V5Pd in F-43m, no. 216 by PBE -> V/N 14 Å³/atom
K4TiMn2As4 in I-42m, no. 121 by r2SCAN+rVV10 -> V/N 27 Å³/atom
BiCrOS2 in Pnma by PBE -> V/N 18 Å³/atom
Cu2BeSiTe4 in I-4, no. 82 by r²SCAN -> V/N 25 Å³/atom
CoTe2I4 in P2/c by r2SCAN+U+rVV10 -> V/N 36 Å³/atom
N2S3Br in P-1 by r2SCAN+D4 -> V/N 21 Å³/atom
RbLaFe4As4 in P4/mmm by r²SCAN -> V/N 21 Å³/atom
Ba2SrMoO6 in I4/m, no. 87 by r²SCAN -> V/N 16 Å³/atom
ScCrN2 in Fmmm, no. 69 by r2SCAN+rVV10 -> V/N 10 Å³/atom
Li5AgBi2 in P-4m2, no. 115 by PBE -> V/N 19 Å³/atom
monoclinic KClO3 by r²SCAN -> V/N 17 Å³/atom; vs observed: volume = 17.05 Å³/atom (diffraction)
NiTeO3 in Pnma, no. 62 by r²SCAN -> V/N 12 Å³/atom